First-principles data

alpha-cesium tin iodide | AM05 | mean atomic volume: 48.3 A^3/atom; vs experimental value: CsSnI3 (Pnma): volume = 43.59 Å³/atom (300 K, diffraction)
As2S3 [P-1], -2.25% uniaxial strain along [100] | PBE+D3(BJ) | mean atomic volume: 23.5 A^3/atom; vs experimental value: unstrained As2S3 (P-1): volume = 24.42 Å³/atom (diffraction)